Calculated properties

[DFT-r2SCAN] KCNS (space group Pbcm): volume = 21 Å³/atom; vs lab value: volume 20.93 Å³/atom (diffraction)
[DFT-PBEsol] MnPd (space group P4/mmm), +0.75% uniaxial strain along [001]: volume = 14 Å³/atom; vs lab value: unstrained MnPd (P4/mmm): volume 14.84 Å³/atom (diffraction)
[r2SCAN+D4] P (space group R-3m), started as R-3m: volume = 18 Å³/atom; vs lab value: P (Cmce): volume 19.03 Å³/atom (293 K, diffraction)
[PET-OMat-S (machine-learned potential)] IrPd3Ge2Si2 (space group P4mm): volume = 15 Å³/atom